{"compound": "trigonal K₂MoF₆", "space_group": "P3̄m1, No. 164", "method": "vdW-DF2", "total magnetic moment per atom [μB/atom]": 0.22}
{"compound": "W2Co2Ni3", "space_group": "Cmmm", "method": "BEEF-vdW", "total magnetic moment per atom [μB/atom]": 0.59}
{"compound": "triclinic ordered Mg₀.₂Cd₀.₆Zn₀.₂S₀.₆Se₀.₄", "space_group": "P1, No. 1", "system": "P1 ordering, 45% unlike pairs", "method": "SevenNet-0 (machine-learned potential)", "mean atomic volume [Å³/atom]": 25.7}
{"compound": "tetragonal YbCo₂Ga₂", "space_group": "I4/mmm, No. 139", "method": "r2SCAN+rVV10", "remark": "doubtful: the average over energy may be far from the value at the Fermi level itself, and can even change the other way", "density of electronic states g(E) within roughly 0.2 eV on either side of the Fermi level [states/eV per atom]": 1.728}
{"compound": "monoclinic ordered Mg₀.₂₅Cd₀.₇₅Se", "space_group": "C2/m, No. 12", "system": "+3% strain along the [100] axis, no transverse cell relaxation", "method": "vdW-DF", "density of electronic states g(E) within roughly 0.2 eV on either side of the Fermi level [states/eV per atom]": 0.074}
{"compound": "monoclinic Ga₂Ge₂O₇", "space_group": "C2/c, No. 15", "method": "r²SCAN", "mean distance between the gallium site and the 5 closest atoms [Å]": 1.924}
{"compound": "GeSnTe2", "space_group": "P4/mmm", "system": "+1.5% shear strain between [001] and [110]", "method": "r²SCAN", "E_strain [meV per atom]": 0.481, "shear stress [GPa]": 0.351}
{"compound": "NiAs-type AlP", "space_group": "P6₃/mmc, No. 194", "method": "r²SCAN", "cell parameter a [Å]": 3.594, "c-axis length [Å]": 5.717, "ρ_calc [g/cm3]": 3.010, "⟨dNN⟩ [Å]": 2.520, "shortest P–neighbor distance in the first coordination shell [Å]": 2.520, "distance from P to its farthest first-shell neighbor [Å]": 2.520, "experimental value": "AlP (cubic, F-43m): density = 2.4 g/cm³ (300 K)"}
{"compound": "wurtzite CdTe", "system": "biaxially strained by +1.6% in the (101̄0) plane", "method": "bond-order (force field)", "E_strain [meV per atom]": 3.365, "average in-plane normal stress (+ tensile, − compressive) [GPa]": 0.983}
{"compound": "Fr4Mg2TeSe3", "space_group": "Cm", "method": "PBEsol", "E_form [eV per atom]": -1.15}
{"compound": "orthorhombic PbO₂", "space_group": "Pnma, No. 62", "method": "OFR2", "computed band-gap energy [eV]": 0.00, "experimental value": "PbO2 (β, P42/mnm): optical gap = 1.7 eV"}
{"compound": "tetragonal CaYFe₂O₅", "space_group": "P4/mmm, No. 123", "method": "HSE12s", "mean atomic volume [Å³/atom]": 12.0}
{"compound": "triclinic C₁₀H₁₀Cl₂HgN₆O₂", "space_group": "P1̄, No. 2", "method": "rVV10", "mean atomic volume [Å³/atom]": 10.9, "experimental value": "volume = 11.54 Å³/atom (298 K, diffraction)"}
{"compound": "hexagonal Ti₂S", "space_group": "P6₃/mmc, No. 194", "method": "PBEsol", "density of electronic states g(E) within roughly 0.2 eV on either side of the Fermi level [states/eV per atom]": 0.702}
{"compound": "rhombohedral Zr₂IrRu₃", "space_group": "R3̄m, No. 166", "system": "biaxially strained by +1.5% in the (0001) plane", "method": "r²SCAN", "E_strain [meV per atom]": 8.709, "average in-plane normal stress (+ tensile, − compressive) [GPa]": 5.582}
{"compound": "monoclinic Pb₅HgS₆", "space_group": "C2/m, No. 12", "system": "+1.6% biaxial strain parallel to (001), zero out-of-plane strain", "method": "r²SCAN", "computed band-gap energy [eV]": 0.74}